monoclinic CdSnO₂ (space group P2₁/m) by r2SCAN+rVV10 -> calculated largest gap near EF 1.120 eV, calculated energy gap between occupied and unoccupied states 1.120 eV
Al5Sb3Se3 (space group Pmm2), Cd substituting for Al (next to 3 Sb and 1 Se), 1 in 20 by PBEsol -> calculated largest gap near EF 0.460 eV, calculated energy gap between occupied and unoccupied states 0.000 eV
rhombohedral La₃LuO₆ (space group R-3), neutral La on the Lu site (site 1 of 2), 40 atoms per supercell by HSE06 -> calculated largest gap near EF 5.271 eV, calculated energy gap between occupied and unoccupied states 5.271 eV
orthorhombic Y₃O₄Br (space group Cmcm) by PBEsol -> calculated largest gap near EF 4.262 eV, calculated energy gap between occupied and unoccupied states 4.262 eV
InGa3Al2As6 (space group Pm), neutral Ga vacancy (site 2 of 3), 48-atom cell by LDA -> calculated largest gap near EF 0.460 eV, calculated energy gap between occupied and unoccupied states 0.000 eV
Ca2SnO4 (space group Pbam), Zr substituting for Ca, 1 in 8 by B3PW91 -> calculated largest gap near EF 2.186 eV, calculated energy gap between occupied and unoccupied states 1.971 eV [experiment: undoped Ca2SnO4 (Pbam): band gap = 5.05 eV]
rhombohedral Cd₃Zn₄Se₇ (space group R3), neutral O interstitial defect, 28 atoms per supercell by HSE06 -> calculated largest gap near EF 1.963 eV, calculated energy gap between occupied and unoccupied states 1.963 eV
chalcopyrite silver gallium sulfide, Pb substitutional on Ga, 1 in every 16 substituted by r²SCAN -> calculated largest gap near EF 0.697 eV, calculated energy gap between occupied and unoccupied states 0.127 eV [experiment: undoped AgGaS2 (I-42d): band gap = 2.64 eV (300 K, direct, absorption)]
rhombohedral BiCrF₆ (space group R-3) by HSE06 -> calculated largest gap near EF 4.888 eV, calculated energy gap between occupied and unoccupied states 4.888 eV, maximum local spin moment 2.584 μB
monoclinic LaY₄LuO₉ (space group Cm), Cl substitutional on O (next to 2 La and 3 Y), 1 in every 27 substituted by SOGGA -> calculated largest gap near EF 3.655 eV, calculated energy gap between occupied and unoccupied states 0.000 eV
orthorhombic Ga₂SSe₂ (space group Imm2) by RS-DDH -> calculated largest gap near EF 2.493 eV, calculated energy gap between occupied and unoccupied states 2.493 eV
trigonal Sc₃In₃Al₂N₈ (space group P3m1), neutral O interstitial defect, 32 atoms per supercell by GW (G0W0@r2SCAN) -> calculated largest gap near EF 2.484 eV, calculated energy gap between occupied and unoccupied states 2.484 eV
GeSiCSn (space group I212121), neutral Si-on-C antisite, 32-atom cell by r2SCAN+D3(BJ)-ATM -> calculated largest gap near EF 0.236 eV, calculated energy gap between occupied and unoccupied states 0.236 eV
trigonal Bi₄Sb₂SeTe₈ (space group P3m1) by HSE06+D3(BJ) -> calculated largest gap near EF 0.615 eV, calculated energy gap between occupied and unoccupied states 0.615 eV
orthorhombic GdPS (space group Pnma), Se substitutional on S (site 2 of 2), 1 in every 16 substituted by HSE06 -> calculated largest gap near EF 0.725 eV, calculated energy gap between occupied and unoccupied states 0.725 eV, total spin magnetic moment of the cell 112 μB, maximum local spin moment 7.038 μB
cubic BaSrAgSb (space group F-43m), Bi substitutional on Sb, 1 in every 8 substituted by HSE06 -> calculated largest gap near EF 0.490 eV, calculated energy gap between occupied and unoccupied states 0.490 eV
ZrCuSiAs-type LaZnAsO (space group P4/nmm), Hg substituting for Zn, 1 in 8 by HSE06 -> calculated largest gap near EF 1.236 eV, calculated energy gap between occupied and unoccupied states 1.236 eV [experiment: undoped LaZnAsO (tetragonal ZrCuSiAs-type, P4/nmm): band gap = 1.5 eV (quoted from earlier work)]
monoclinic molybdenum oxytrichloride (space group C2) by HISS (remark: doubtful) -> calculated largest gap near EF 2.452 eV
CaGa2As2O7 (space group R32), S substituting for O (2-fold site), 4.76% S by SOGGA11 -> calculated largest gap near EF 3.840 eV, calculated energy gap between occupied and unoccupied states 3.840 eV
monoclinic MgZn₂Te₃ (space group Cc) by HSE06 -> calculated largest gap near EF 2.476 eV, calculated energy gap between occupied and unoccupied states 2.476 eV
HgTe (space group F-43m), Ge substituting for Hg, 1 in 16 by HSE06 -> calculated largest gap near EF 0.537 eV, calculated energy gap between occupied and unoccupied states 0.537 eV [experiment: undoped HgTe (zincblende, F-43m): band gap = 0.0 eV (298 K, zero-gap, direct)]
Y2In3Al3N8 (space group P-4) by LDA -> calculated largest gap near EF 1.258 eV, calculated energy gap between occupied and unoccupied states 1.258 eV
Mg2Cd3HgS6 (space group Cm), neutral S vacancy (next to 2 Cd, 1 Hg and 1 Mg), 36-atom cell by LDA -> calculated largest gap near EF 1.465 eV, calculated energy gap between occupied and unoccupied states 1.465 eV
RbCaCl3 (space group R3c), neutral Ca vacancy, 40-atom cell by HSE06 -> calculated largest gap near EF 6.044 eV, calculated energy gap between occupied and unoccupied states 0.000 eV, total spin magnetic moment of the cell 2 μB, maximum local spin moment 0.274 μB
half-Heusler TiPtGe (space group F-43m) by HSE06 -> calculated largest gap near EF 1.632 eV, calculated energy gap between occupied and unoccupied states 1.632 eV
triclinic Cd₃STe₂ (space group P1), I substitutional on Te (site 1 of 4), 1 in every 8 substituted by r²SCAN -> calculated largest gap near EF 0.661 eV, calculated energy gap between occupied and unoccupied states 0.000 eV
zirconium monotelluride, 2D sheet by HSE06 (remark: doubtful) -> calculated largest gap near EF 0.220 eV, calculated energy gap between occupied and unoccupied states 0.220 eV
monoclinic HfZrS₂Se₂ (space group P2/m), neutral Hf vacancy (next to 2 S and 4 Se), 24 atoms per supercell by SCAN0 -> calculated largest gap near EF 2.158 eV, calculated energy gap between occupied and unoccupied states 2.158 eV
thortveitite-type In2Ge2O7 (space group C2/m) by vdW-DF-cx -> calculated largest gap near EF 1.984 eV, calculated energy gap between occupied and unoccupied states 1.984 eV [experiment: band gap = 4.43 eV]
trigonal Al₄PAsSb₂ (space group P3m1), In substitutional on Al (next to 1 As and 3 Sb), 1 in every 36 substituted by HISS -> calculated largest gap near EF 1.312 eV, calculated energy gap between occupied and unoccupied states 1.312 eV
α-mercury sulfide, Cr substitutional on Hg, 1 in every 12 substituted by r2SCAN+rVV10 -> calculated largest gap near EF 0.569 eV, calculated energy gap between occupied and unoccupied states 0.569 eV [experiment: undoped HgS (P3221): band gap = 2.0 eV]
monoclinic TaAt₄ (space group C2/m), I substitutional on At (site 3 of 3), 1 in every 24 substituted by r2SCAN+D3(BJ) -> calculated largest gap near EF 0.395 eV, calculated energy gap between occupied and unoccupied states 0.395 eV